Calculated properties

LDA run on NbMo (Cmmm), +1.5% shear strain between [010] and [100] (remark: without LO-TO splitting) finished: highest phonon wavenumber at q = 0 (without LO–TO splitting) = 257 cm-1
PET-OMat-S (machine-learned potential) run on Al1 In1 P1 Sb1 (Pmm2), under biaxial strain of -2% in the (001) plane (remark: without LO-TO splitting) finished: highest phonon wavenumber at q = 0 (without LO–TO splitting) = 369 cm-1
PBE run on Al1 Cu1 Nb1 Ni1 (P4mm) (remark: without LO-TO splitting) finished: highest phonon wavenumber at q = 0 (without LO–TO splitting) = 296 cm-1
PET-MAD-S 1.6 (machine-learned potential) run on Al3GaO6 (Cm), -4.5% biaxial strain in the (010) plane (remark: without LO-TO splitting) finished: highest phonon wavenumber at q = 0 (without LO–TO splitting) = 903 cm-1
PBEsol run on rock salt niobium carbide (remark: without LO-TO splitting) finished: highest phonon wavenumber at q = 0 (without LO–TO splitting) = 542 cm-1 [lab value: zone-centre TO phonon 17 THz (zone-centre optical mode, TO and LO not distinguished)]
PBE run on Al2PSb (P-4m2), -2.4% uniaxial strain along [100] (remark: without LO-TO splitting) finished: highest phonon wavenumber at q = 0 (without LO–TO splitting) = 387 cm-1
PBEsol run on Ag1 Ni1 (R-3m), uniaxial strain ∥ [0001]: +1.5%, transverse dimensions constant (remark: without LO-TO splitting) finished: highest phonon wavenumber at q = 0 (without LO–TO splitting) = 234 cm-1
PET-OMat-S (machine-learned potential) run on rock salt scandium nitride (Fm-3m), applied [110]–[001] shear of +2.25% (remark: without LO-TO splitting) finished: highest phonon wavenumber at q = 0 (without LO–TO splitting) = 280 cm-1 [lab value: ScN (Fm-3m): highest zone-centre phonon 340.7 cm⁻¹ (film, spectroscopic ellipsometry)]